formula, space group, case, method, remark, result, expt.
gamma-titanium aluminide, -, -2% strain applied along the [001] axis, DFT-PBEsol, without LO-TO splitting, highest-frequency Γ mode without LO–TO splitting 323 cm^-1, -
HgCN2 (mercury(II) cyanamide), "P2_1/c, no. 14", -1.5% isotropic strain within the (010) plane, r2SCAN+rVV10, -, unit cell dimension a 5.404 Å; lattice parameter b 7.081 Å; c 6.623 Å; density 6.773 g/cc; average nearest-neighbor distance ⟨d_NN⟩ 1.436 Å; min. C–1NN distance 1.188 Å, "HgCN2 (P21/c): a = 5.552 Å (diffraction by Liu et al., on the paper's own axes)"
K3Ag3BiP, R3m, -, DFT-PBEsol, doubtful, static dielectric constant ε_0 14.2, -
AlGa2P2Sb, "Imm2, no. 44", -, DFT-PBEsol, doubtful, hole effective mass (harmonic mean over directions) 0.182 mₑ, -
MnCaAs, "P4/nmm, no. 129", -, HSE06+D3(BJ), doubtful, Hill-averaged shear modulus G_H 51.72 GPa; modulus of elasticity (Hill average) 123.5 GPa; elastic constant C11 136.4 GPa; elastic constant C12 43.15 GPa; elastic constant C13 29.32 GPa; elastic constant C33 129.7 GPa, -
Heusler SnFe2Ti, -, sheared by +5.4% between the [001] and [110] axes, vdW-DF3-opt2, -, D(E) averaged from about 0.2 eV below to about 0.2 eV above E_F 0.276 states/eV per atom; Fermi velocity averaged over the Fermi surface 1.567 10⁵ m/s; strain energy per atom 13.73 meV per atom; shearing stress (τ) 6.044 GPa, -
MgZrCo, Cmcm, -, DFT-r2SCAN, without LO-TO splitting, highest-frequency Γ mode without LO–TO splitting 279 cm^-1, -
CdCu2I4, "I-42m, no. 121", -, MS2, -, electron band mass 0.26 mₑ, -
PtPdTe3S, P3m1, -, r2SCAN+D3(BJ), without LO-TO splitting, highest-frequency Γ mode without LO–TO splitting 247 cm^-1, -
Zn6S5Se, "P31m, no. 157", -, DFT-PBEsol, -, atomic volume 19.7 Å3/atom, -
BiSc3SeTe5, "Cm, no. 8", "+2% biaxial strain in (100), no Poisson relaxation", rVV10, without LO-TO splitting, highest-frequency Γ mode without LO–TO splitting 232 cm^-1, -
Zn2MgO3, "P-3m1, no. 164", -, PBEsol+U, -, atomic volume 9.6 Å3/atom, -